Simulation summary

With r2SCAN, we obtain for Cs2W3O9(TeO3) [P6_3] a volume of 16.3 Å³ per atom. Experiment gives Cs2W3O9(TeO3) (P63) a volume of 16.03 Å³/atom (296 K, diffraction).